DFT results

Calculations on Sn substituting for Ge in clinopyroxene MgGeO3 (C2/c) (1 in 8) with HSE06 yield a theoretical largest spacing between adjacent energy levels near the Fermi level of 4.305 eV and a theoretical HOMO-LUMO gap of 4.305 eV. Experiment gives undoped MgGeO3 (Pbca) an optical gap of 5.68 eV (polycrystal, 295 K, diffuse reflectance).
With GAM, we obtain for tetragonal Ni3RhLa2Si4 (P-4m2) an electronic DOS in a window of about ±0.4 eV centered on the Fermi energy of 0.627 states/eV per atom.
With HSE06, we obtain for a neutral Se-on-S antisite in a sheet of ZnPSeS2 (30-atom cell, from the pure elements) (remark: doubtful: it includes the strain energy of another functional's geometry) a defect formation energy of 0.20 eV.
Calculations on a neutral Ti vacancy (site 3 of 3) in W3Ti5Si8 (Pmm2) (32-atom cell) with r2SCAN yield an electronic DOS in a window of about ±0.4 eV centered on the Fermi energy of 0.511 states/eV per atom.